Calculated properties

Cd3SeS2 (space group Cmc21), Al substituting for Cd (next to 2 S and 2 Se), 16.7% Al by r2SCAN+D3(BJ) -> theoretical widest DOS gap near the Fermi level EF 1.521 eV, theoretical E_gap (HOMO-LUMO) 0.000 eV
In2GaAs3 (space group I-4m2), neutral Ga-on-In antisite, 30-atom cell by HSE06 -> theoretical widest DOS gap near the Fermi level EF 0.680 eV, theoretical E_gap (HOMO-LUMO) 0.680 eV
tetragonal TlAlF₄ (thallium tetrafluoroaluminate) (space group P4/mmm), oxygen at the fluorine position (OF) (1-fold site), with 12.5% oxygen by HSE06 -> theoretical widest DOS gap near the Fermi level EF 3.039 eV, theoretical E_gap (HOMO-LUMO) 0.000 eV, total spin magnetic moment of the cell 1 Bohr magnetons, largest atomic spin magnetic moment 0.658 Bohr magnetons
monoclinic ScYSi₂O₇ (space group C2) by r²SCAN -> theoretical widest DOS gap near the Fermi level EF 5.293 eV, theoretical E_gap (HOMO-LUMO) 5.293 eV
In2BrI (space group Amm2), Cl substituting for Br, 1 in 6 by HSE06@PBE -> theoretical widest DOS gap near the Fermi level EF 1.704 eV, theoretical E_gap (HOMO-LUMO) 1.704 eV
SiC (space group R-3m), Ga substituting for Si, 7.14% Ga by PBE -> theoretical widest DOS gap near the Fermi level EF 0.224 eV, theoretical E_gap (HOMO-LUMO) 0.000 eV; vs measured: undoped SiC (6H, P63mc): band gap 3.0 eV (indirect)
hexagonal Mg₂Sn₃O₈ (space group P6₃mc) by mBJ -> theoretical widest DOS gap near the Fermi level EF 3.962 eV, theoretical E_gap (HOMO-LUMO) 3.962 eV
InGaS3 (space group Cm) by optB88-vdW -> theoretical widest DOS gap near the Fermi level EF 0.846 eV, theoretical E_gap (HOMO-LUMO) 0.846 eV; vs measured: InGaS3 (P61): band gap 2.73 eV (imaging spectroscopic ellipsometry)